r2SCAN meta-GGA run on YMn4Au3 in P4/mmm finished: V/N = 17.5 Å3/atom
r2SCAN meta-GGA run on CdFeInS4 in P3m1 finished: V/N = 21.8 Å3/atom
r2SCAN+U run on NaFeCrO4 in Pc finished: V/N = 12.0 Å3/atom
DFT (PBE) run on Y3FeO6 in Cmc21 finished: V/N = 13.5 Å3/atom
r2SCAN meta-GGA run on CuSO4 in P4/n finished: V/N = 14.0 Å3/atom [measured: CuSO4 (Pnma): volume 11.27 Å³/atom (100 K, diffraction)]
r2SCAN+rVV10 run on KMn2SbSe in I4mm finished: V/N = 25.9 Å3/atom
DFT (PBE) run on SrSiF6 in I4/m finished: V/N = 17.4 Å3/atom
r2SCAN meta-GGA run on NbCoGe in P4/nmm finished: V/N = 14.1 Å3/atom
HSEsol run on CaThTe2 in R3m finished: V/N = 30.5 Å3/atom
r2SCAN meta-GGA run on Fe6Ga2C in Fm-3m finished: V/N = 11.6 Å3/atom
r2SCAN+rVV10 run on Cs2RbCl3 in Cmmm finished: V/N = 32.6 Å3/atom
r2SCAN+rVV10 run on TlPrHgTe3 in Pnma finished: V/N = 33.7 Å3/atom
r2SCAN meta-GGA run on YPt2Ge2 in I4/mmm finished: V/N = 18.5 Å3/atom
r2SCAN meta-GGA run on CaHgZn in P-6m2 finished: V/N = 23.2 Å3/atom
DFT (PBE) run on IrGa3 in Pm-3n finished: V/N = 15.2 Å3/atom
r2SCAN meta-GGA run on RbCuThS3 in Pnma finished: V/N = 23.5 Å3/atom